Formula & Space group & System & Theory & Remark & Result & observed \\
\hline
Ge2BiGa3Se8 & C222 & - & PET-OMAD-S (machine-learned potential) & - & volume 23.1 Å^3/atom & - \\
CoNi$_4$Si$_{10}$ & R$\bar{3}$m & biaxial ε$_∥$ = -2.4%, (0001) plane & LDA & - & out-of-plane strain ε$_⊥$ for the (0001) orientation 1.764 % & - \\
Ti$_4$In$_2$BO & P$\bar{3}$m1 & - & r²SCAN & - & formation energy per atom -0.96 eV atom⁻¹ & - \\
AgZn & P4/mmm & P4/mmm before relaxation & MACE-MPA-0 (machine-learned potential) & doubtful & volume 16.1 Å^3/atom & AgZn (Pm-3m): volume = 15.72 Å³/atom (diffraction) \\
niningerite (MgS) & - & biaxial ε$_∥$ = +0.75%, (111) plane & GGA-PBEsol & - & cell length a 5.197 angstrom; ρ 2.667 g/cm^3; average nearest-neighbour interatomic distance 2.599 angstrom; smallest first-neighbour distance of magnesium 2.599 angstrom; maximum distance from Mg to its first-shell neighbors 2.599 angstrom; out-of-plane strain ε$_⊥$ for the (111) orientation -0.423 % & unstrained MgS (Fm-3m): a = 5.2 Å (298 K, X-ray powder diffraction); unstrained MgS (cubic, Fm-3m): density = 2.68 g/cm³ (298 K) \\
FeCoPdNi & Pmmm & uniaxial [010] strain of -3% & GGA-PBEsol & - & magnetic moment per atom 1.40 μB per atom & unstrained FeCoPdNi (alloy, Fm-3m): saturation moment per atom = 1.453 μB (50 K, isothermal magnetization) \\
NbMoN$_2$ & P$\bar{3}$m1 & biaxial ε$_∥$ = +1%, (10$\bar{1}$0) plane & GGA-PBEsol & - & lattice constant c 5.767 angstrom; ρ 8.768 g/cm^3; average nearest-neighbour interatomic distance 2.183 angstrom; smallest first-neighbour distance of molybdenum 2.174 angstrom; maximum distance from Mo to its first-shell neighbors 2.179 angstrom; out-of-plane strain ε$_⊥$ for the (10$\bar{1}$0) orientation -0.705 % & - \\
Bi$_2$FeAlO$_6$ & R3 & +2.4% uniaxial deformation along [1$\bar{1}$00], cell otherwise fixed & GGA-PBE & not the ground state & magnetic moment per atom 0.50 μB per atom & - \\